Simulation summary

F4PbSn (space group C2221), +2% isotropic strain within the (010) plane by DFT-r2SCAN -> energy relative to the unstrained cell 2.390 meV/atom, mean in-plane stress, positive in tension 1.542 GPa
CoIrMo2 (space group P3m1) by r²SCAN+rVV10 -> net magnetic moment 0.32 μB/atom
hcp Ir, under an applied pressure of 5 GPa by WC (remark: doubtful) -> mean Fermi velocity 5.380 10⁵ m/s
SiO2 (space group C2/c) by DFT-PBE -> shortest distance from Si to another atom 1.615 Å
La4O9Y2 (space group R3), +0.5% isotropic strain within the (0001) plane by DFT-PBEsol -> strain normal to the (0001) plane -0.612 %
MoNbO8Ti2 (space group C2/m), (010)-plane biaxial strain: -3%, cell clamped out of plane by DFT-PBEsol -> mean distance to the nearest neighbour 1.925 Å, shortest distance from O to its first shell of neighbours 1.916 Å, longest distance from O to its first shell of neighbours 2.002 Å
PtPdSi2 (space group Pmn21), -3% uniaxial strain along [010] by DFT-r2SCAN -> lattice constant a 3.597 Å, lattice constant b 5.416 Å, lattice constant c 6.063 Å, density 10.06 g/cm³, mean distance to the nearest neighbour 2.410 Å, shortest distance from Si to its first shell of neighbours 2.399 Å
AlBiO3 (space group Pm-3m), keeping the TiBiO3 lattice by DFT-PBE -> calculated smallest direct gap 1.819 eV
CuAlC2O6 (space group R-3), +1.5% biaxial strain in the (0001) plane by MACE-MPA-0 (machine-learned potential) (remark: without LO-TO splitting) -> highest zone-center phonon frequency 1341 cm-1
O4TiW (space group Cmmm) by revPBE -> lowest optical phonon at the zone centre (negative if imaginary) 145.1 cm⁻¹
ordered Mg0.5Zn0.5O (space group P3m1) by rigid-ion Morse (force field) -> volume 11.9 Å³/atom
Ce2O6Sn (space group P-3m1) by DFT-PBE -> calculated band gap 1.63 eV
Pb2SbCl (space group P3m1) by PET-MAD-S 1.6 (machine-learned potential) -> shear modulus (Hill average) 3.34 GPa, Young's modulus (Hill average) 9.60 GPa, elastic constant C11 34.60 GPa, elastic constant C12 19.34 GPa, elastic constant C13 20.61 GPa, elastic constant C33 44.86 GPa
TeZn (space group F-43m), under an applied pressure of 4 GPa by DFT-PBE -> volume 27.3 Å³/atom; vs lab value: TeZn (F-43m) at ambient pressure: volume = 28.22 Å³/atom (diffraction)
Sb3ScSe4Te2 (space group R3m) by rSCAN -> calculated smallest direct gap 0.340 eV
ordered GaAs0.75P0.25 (space group P-43m) by DFT-r2SCAN -> shear modulus (Hill average) 49.79 GPa, Young's modulus (Hill average) 122.6 GPa, elastic constant C11 123.4 GPa, elastic constant C12 52.17 GPa, elastic constant C44 62.33 GPa